Calculated properties

With PET-MAD-S 1.6 (machine-learned potential), we obtain for Hf3TaNb2C6 in P-3m1 (-1.2% biaxial strain in the (11-20) plane) a ΔE vs. the undeformed cell of 5.541 meV per atom and an average in-plane stress (σxx + σyy)/2 (tensile > 0) of -6.493 GPa. Calculations on K2NiF4-type Rb2MgF4 (on the lattice of Rb2MnF4) with GGA-PBEsol yield a me* of 0.49 m₀. With GGA-PBE, we obtain for HfNbN2 in P-6m2 a DOS near EF (about ±0.2 eV) of 0.423 states/eV per atom and an average band velocity magnitude at EF of 3.467 10⁵ m/s. With rSCAN, we obtain for Pb2HfSnO6 in P4/mmm (remark: doubtful: it includes the strain energy of another functional's geometry) a ΔHf of -2.26 eV atom⁻¹. With MACE-MPA-0 (machine-learned potential), we obtain for CdZn5S5Se in P3m1 (+2% biaxial strain in the (11-20) plane) a ΔE vs. the undeformed cell of 6.117 meV per atom and an average in-plane stress (σxx + σyy)/2 (tensile > 0) of 2.232 GPa. With optB86b-vdW, we obtain for NaTl in Fd-3m (+3% biaxial strain in the (110) plane) an atomic volume of 27.8 Å³ per atom. When unstrained NaTl (Fd-3m) is measured, the volume is 25.97 Å³/atom (diffraction). With PET-OMAD-S (machine-learned potential), we obtain for Ga3AlN4 in P-43m (+1% uniaxial strain along [111], other dimensions held) a ΔE vs. the undeformed cell of 1.261 meV per atom and a σ_uniaxial (tensile > 0) of 3.657 GPa. Calculations on AlSb in F-43m with HSE06 yield a theoretical min. direct gap of 2.259 eV. In the lab, it shows a smallest direct gap of 2.2 eV (Gamma-point gap). With SevenNet-0 (machine-learned potential), we obtain for Sc5In2N7 in C2/m (+1.6% biaxial strain in the (010) plane, other dimensions held) a ΔE vs. the undeformed cell of 7.961 meV per atom and an average in-plane stress (σxx + σyy)/2 (tensile > 0) of 6.522 GPa. With GGA-PBE, we obtain for In2AlAs3 in P3m1 (on the lattice of In2AlSb3) a mean nearest-neighbour distance of 2.764 Å and an average distance from the As site to its 4 nearest neighbors of 2.816 Å. With PBEsol+U, we obtain for ZnInAlO4 in R3m a lowest optical phonon frequency at Γ (imaginary shown as negative) of 94.45 cm-1. With GFN1-xTB (tight binding), we obtain for hexagonal boron nitride an incompressibility of 127 GPa. In experiments on it, the bulk modulus is 25.6 GPa (hexagonal layered, AA' stacking).